Computed values

We ran HSE03 on the (100) face of CrPd$_{8}$ in I4/mmm, tetragonal (thickness t = 8.2 Å) (remark: not the ground state) and found that its density of states N(E) averaged over approximately E$_{F}$ ± 0.2 eV is 0.694 states/eV per atom, its spin polarization around the Fermi energy is 55.94 % and its largest local magnetic moment (spin contribution) is 3.611 μ_B. We ran HSE06 on silicon-site titanium in hexagonal MoSi$_{2}$ (1 in every 18 substituted) (remark: doubtful: the cell isn't fully relaxed) and found that its substitution energy is 0.49 eV. We ran SOGGA on Lu$_{3}$ScGe$_{4}$ in Cm, monoclinic and found that its density of states N(E) averaged over approximately E$_{F}$ ± 0.4 eV is 0.453 states/eV per atom and its ScGe–LuGe mixing energy (Cmcm endmembers as reference) is 6.653 meV/atom. When Hf$_{4}$Ir$_{4}$Co$_{2}$Ni$_{2}$Al$_{3}$Ga in Fmm2, orthorhombic is calculated with r2SCAN, the density of states N(E) averaged over approximately E$_{F}$ ± 0.4 eV is 0.409 states/eV per atom, the spin polarization around the Fermi energy is 27.29 % and the largest local magnetic moment (spin contribution) is 1.402 μ_B. When Mg14NbCu in P-6m2 is calculated with AM05, the density of states N(E) averaged over approximately E$_{F}$ ± 0.4 eV is 0.469 states/eV per atom. When Sb2SeTe2 (R-3m) is measured, the band gap is 0.34 eV (296 K, optical transmission). When tetradymite-type Sb$_{2}$SeTe$_{2}$ is calculated with r2SCAN+D3(BJ), the calculated width of the largest electronic gap close to E$_{F}$ is 0.234 eV and the calculated E$_{LUMO}$ − E$_{HOMO}$ is 0.234 eV. We ran SOGGA on a neutral vacancy on the indium sublattice (12-fold site) in BaPt$_{4}$In$_{6}$ in P-6m2, hexagonal (33-atom cell, μ$_{i}$ = μ$_{i}$(pure element)) (remark: doubtful: it includes the strain energy of another functional's geometry) and found that its E$_{f}$ is 2.07 eV. We ran r2SCAN on the (010) surface of Ni5Ge in Cmmm (10.4 Å film) (remark: doubtful: it includes the strain energy of another functional's geometry) and found that its E$_{surf}$ is 2.59 J/m². When Mg$_{2}$InY$_{3}$Zn$_{3}$ in Amm2, orthorhombic is calculated with PBEsol, the heat of formation is -0.38 eV per atom. When the (001) face of La$_{3}$Pt$_{2}$Si$_{4}$ in C2/m, monoclinic (thickness t = 8.3 Å) is calculated with HSE06, the density of states N(E) averaged over approximately E$_{F}$ ± 0.2 eV is 0.664 states/eV per atom. We ran PBEsol on a neutral vacancy on the fluorine sublattice in HfAsO$_{4}$F in C2/m, monoclinic (28-atom cell, μ$_{i}$ = μ$_{i}$(pure element)) and found that its E$_{f}$ is 4.72 eV. We ran LDA on the (110) face of InAl$_{5}$ in P4/mmm, tetragonal (thickness t = 10.4 Å) and found that its calculated band-gap energy is 0.00 eV. We ran HSE06 on BaIn$_{2}$Ga in Amm2, orthorhombic and found that its calculated band-gap energy is 0.00 eV. When La$_{2}$Ni$_{3}$Pd$_{3}$Au in Cm, monoclinic is calculated with WC (remark: doubtful: it includes the strain energy of another functional's geometry), the heat of formation is -0.50 eV per atom. We ran r2SCAN on Cd2Hg2ZnSe2S3 in Cm and found that its electron effective mass m* is 0.08 m0. We ran r2SCAN on the (110) face of FeCr$_{2}$Se$_{4}$ in C2/m, monoclinic (thickness t = 13.6 Å) and found that its net magnetization is 1.22 μ_B/atom.